Computed values

Crystal & Symmetry & Case & Theory & Remark & Result & measured \\
\hline
TiZrPb2O6 & P4mm & (001)-plane biaxial strain: -1% & revPBE & - & theoretical smallest direct gap 2.908 eV & - \\
HfSTe & - & atomically thin sheet, biaxial in-plane strain ε = +1% & LDA & doubtful & work function 4.89 eV & - \\
Mo2Ti & I4/mmm & - & r2SCAN & - & density of states within about 0.2 eV of the Fermi level 0.769 states/eV per atom; mean Fermi velocity 4.922 10⁵ m/s & - \\
CsCl-type KCl & - & - & PBEsol & - & theoretical smallest direct gap 4.706 eV & KCl (NaCl structure, Fm-3m): band gap = 8.5 eV (approximate value) \\
ordered InP0.75As0.25 & R3m & - & GFN1-xTB (tight binding) & - & volume 26.9 Å³/atom & - \\
wurtzite CuCl & - & - & revPBE & - & theoretical band gap 0.97 eV & CuCl (F-43m): band gap = 3.35 eV \\
scheelite-type NaO4I & I41/a & - & MACE-MPA-0 (machine-learned potential) & without LO-TO splitting & highest zone-center phonon frequency 792 cm-1 & highest zone-centre phonon = 847.3 cm⁻¹ (powder, 293 K, Raman) \\
ordered Hf0.75Zr0.25S2 & C2/m & under uniaxial strain of +2% in the [001] direction & CHGNet 0.3.0+D3(BJ) (machine-learned potential) & - & volume 22.2 Å³/atom & - \\
CoIr2Ru3 & C2/m & (100)-plane biaxial strain: -1% & PET-OMat-S (machine-learned potential) & - & volume 13.3 Å³/atom & - \\
ZnPbTe2 & R-3m & - & PBEsol & - & lattice constant a 4.236 Å; lattice constant c 21.33 Å; density 7.932 g/cm³; mean distance to the nearest neighbour 2.951 Å & - \\
V2PbF8 & I4/mmm & - & PBE+U & - & volume 13.7 Å³/atom & - \\
Ti3HfSi3Ge & Pm & - & PBEsol & - & formation energy -0.81 eV/atom & - \\
MnP-type PtGe & Pnma & (001)-plane biaxial strain: +1% & PBE & - & density of states within about 0.2 eV of the Fermi level 0.272 states/eV per atom; energy relative to the unstrained cell 2.243 meV/atom; mean in-plane stress, positive in tension 2.014 GPa & - \\
Sn2GeSiO8 & Pm & (001)-plane biaxial strain: +1.5% & SevenNet-0+D3(BJ) (machine-learned potential) & - & volume 10.7 Å³/atom & - \\
Sc2Se2Te & - & atomically thin sheet & revPBE & doubtful & ionization energy 5.27 eV & - \\
L12 Al3Sc & - & at p = 8 GPa & PBEsol & - & volume 15.7 Å³/atom & - \\
Ni2OSI2 & Pmm2 & under +2.4% shear between [010] and [001] & LDA & - & density of states within about 0.2 eV of the Fermi level 0.547 states/eV per atom & - \\
Nb2TaN3 & Amm2 & - & MACE-MPA-0 (machine-learned potential) & - & volume 10.9 Å³/atom & - \\
VInTe4 & P2/m & (001)-plane biaxial strain: +2.25% & PBE+D3(BJ) & - & density of states within about 0.2 eV of the Fermi level 0.756 states/eV per atom; spin polarisation near the Fermi level 19.66 %; largest spin moment on one atom 0.999 μB; energy relative to the unstrained cell 4.307 meV/atom; mean in-plane stress, positive in tension 1.173 GPa & - \\
Rb2NaGdCl6 & Fm-3m & - & PBE+U & - & largest spin moment on one atom 6.850 μB & - \\
SnZn2GeO6 & R3 & (10-10)-plane biaxial strain: +0.8% & PBEsol & - & theoretical smallest direct gap 1.274 eV & - \\
B4SbAs2P & P-42m & - & PET-OMat-S (machine-learned potential) & - & shear modulus (Hill average) 108.0 GPa; Young's modulus (Hill average) 250.2 GPa; elastic constant C11 238.0 GPa; elastic constant C12 63.86 GPa; elastic constant C13 63.45 GPa; elastic constant C33 240.0 GPa & - \\
CaF2-type NiSi2 & - & - & vdW-DF-cx & - & bulk modulus 145 GPa & - \\
ordered Sc0.75Al0.25N & R-3m & - & r2SCAN & - & lattice constant a 3.111 Å; lattice constant c 30.35 Å; density 4.268 g/cm³; mean distance to the nearest neighbour 2.184 Å & - \\